We ran PET-MAD-S 1.6 (machine-learned potential) on In4GaP3As2 in R3m, No. 160 (remark: without LO-TO splitting) and found that its ω_max(Γ) is 335 cm⁻¹.

We ran optPBE-vdW on MnCo2CuN in P4/mmm, No. 123 (remark: without LO-TO splitting) and found that its ω_max(Γ) is 599 cm⁻¹.

We ran DFT-PBEsol on BaSeBr in Immm (on the lattice of BaSeI) (remark: without LO-TO splitting) and found that its ω_max(Γ) is 281 cm⁻¹.

When BaTaBiO6 in P312, No. 149 is calculated with DFT-HSE06 (remark: without LO-TO splitting), the ω_max(Γ) is 725 cm⁻¹.

We ran r2SCAN+rVV10 on Zr3S2Se4 in P-3m1 (remark: without LO-TO splitting) and found that its ω_max(Γ) is 328 cm⁻¹.

When Mg3Y2Lu in P4/mmm, No. 123 is calculated with DFT-PBEsol (remark: without LO-TO splitting), the ω_max(Γ) is 228 cm⁻¹.

When Sn3Mg3Se5Te in P3m1, No. 156 is calculated with MACE-MPA-0 (machine-learned potential) (remark: without LO-TO splitting), the ω_max(Γ) is 274 cm⁻¹.

When HfPt2Au in I4/mmm, No. 139 (+1% isotropic strain within the (001) plane) is calculated with DFT-PBEsol (remark: without LO-TO splitting), the ω_max(Γ) is 150 cm⁻¹.

When D019 Ni3In (+3% isotropic strain within the (11-20) plane) is calculated with PET-OMat-S (machine-learned potential) (remark: without LO-TO splitting), the ω_max(Γ) is 256 cm⁻¹.

When Sc3TaO7 in C222_1, No. 20 is calculated with SevenNet-l3i5 (machine-learned potential) (remark: without LO-TO splitting), the ω_max(Γ) is 911 cm⁻¹.

We ran LDA+SOC on β-Sn ([001] axis strained uniaxially by -1%) (remark: without LO-TO splitting) and found that its ω_max(Γ) is 134 cm⁻¹. In the lab, unstrained Sn (beta-Sn, body-centred tetragonal, I41/amd) shows a highest zone-centre phonon of 125.1 cm⁻¹ (300 K, Raman scattering).

We ran DFT-r2SCAN on Cd2SiS4 in I-42m, No. 121 ([100] axis strained uniaxially by +2%) (remark: without LO-TO splitting) and found that its ω_max(Γ) is 530 cm⁻¹.

We ran PET-MAD-S 1.6+D3(BJ) (machine-learned potential) on PtCl3I in C2/m, No. 12 (remark: doubtful; without LO-TO splitting) and found that its ω_max(Γ) is 329 cm⁻¹.

When LaCl2Br in R-3m is calculated with r2SCAN+D3(BJ) (remark: without LO-TO splitting), the ω_max(Γ) is 266 cm⁻¹.

When MgZnS2 in P-4m2 (+2% biaxial strain in the (001) plane, other dimensions held) is calculated with DFT-PBEsol (remark: without LO-TO splitting), the ω_max(Γ) is 328 cm⁻¹.

When NaAsSe2 in R3m, No. 160 is calculated with DFT-PBEsol (remark: without LO-TO splitting), the ω_max(Γ) is 231 cm⁻¹.

When wurtzite CdTe in P63mc is calculated with sX-LDA (remark: without LO-TO splitting), the ω_max(Γ) is 149 cm⁻¹. Experimentally, CdTe (F-43m) has a highest zone-centre phonon of 141 cm⁻¹ (Raman scattering).

We ran MACE-MPA-0 (machine-learned potential) on NiAu3 in P4/mmm (-4.5% biaxial strain in the (001) plane) (remark: without LO-TO splitting) and found that its ω_max(Γ) is 191 cm⁻¹.

We ran PET-OMAD-S (machine-learned potential) on Ta2WMoN4 in P3m1 (remark: without LO-TO splitting) and found that its ω_max(Γ) is 604 cm⁻¹.

When α-N in Pa-3, No. 205 (under 3 GPa pressure) is calculated with rVV10 (remark: without LO-TO splitting), the ω_max(Γ) is 2378 cm⁻¹. Experiment gives N2 (Pa-3) at ambient pressure a highest zone-centre phonon of 2328 cm⁻¹ (Raman).

When HgO in I4/m, No. 87 is calculated with DFT-PBEsol (remark: without LO-TO splitting), the ω_max(Γ) is 565 cm⁻¹.

When Ag2CuIn in F-43m, No. 216 is calculated with DFT-PBEsol (remark: without LO-TO splitting), the ω_max(Γ) is 159 cm⁻¹.

We ran DFT-PBEsol on In2Al2PAs3 in P3m1 (-1.2% biaxial strain in the (10-10) plane) (remark: without LO-TO splitting) and found that its ω_max(Γ) is 429 cm⁻¹.

When TiGeS2Se2 in P-3m1, No. 164 is calculated with r2SCAN+rVV10 (remark: without LO-TO splitting), the ω_max(Γ) is 370 cm⁻¹.

When wurtzite-derived Zn2PN3 (+2% isotropic strain within the (010) plane) is calculated with DFT-r2SCAN (remark: without LO-TO splitting), the ω_max(Γ) is 964 cm⁻¹.

When NiAg5 in Cmmm (+0.75% biaxial strain in the (001) plane) is calculated with MACE-MPA-0 (machine-learned potential) (remark: without LO-TO splitting), the ω_max(Γ) is 161 cm⁻¹.

We ran DFT-HSE06 on Zr4Te3Se in C2, No. 5 (remark: without LO-TO splitting) and found that its ω_max(Γ) is 239 cm⁻¹.

When ZnO in I4/m, No. 87 is calculated with DFT-r2SCAN (remark: without LO-TO splitting), the ω_max(Γ) is 655 cm⁻¹. When ZnO (P63mc) is measured, the highest zone-centre phonon is 552 cm⁻¹ (the silent B1 mode, at 10 K, by inelastic neutron scattering, on a single crystal).

We ran DFT-PBEsol on Sr4MgTe5 in I4/mmm, No. 139 (remark: without LO-TO splitting) and found that its ω_max(Γ) is 191 cm⁻¹.

We ran rev-vdW-DF2 on Hf2Ge in I4/mcm (remark: without LO-TO splitting) and found that its ω_max(Γ) is 249 cm⁻¹.

We ran PET-MAD-S 1.6+D3(BJ) (machine-learned potential) on Cs3AuI2 in I4/mmm, No. 139 (remark: without LO-TO splitting) and found that its ω_max(Γ) is 78 cm⁻¹.

When WN2 in Fd-3m (+1.2% biaxial strain in the (001) plane) is calculated with DFT-r2SCAN (remark: without LO-TO splitting), the ω_max(Γ) is 1239 cm⁻¹.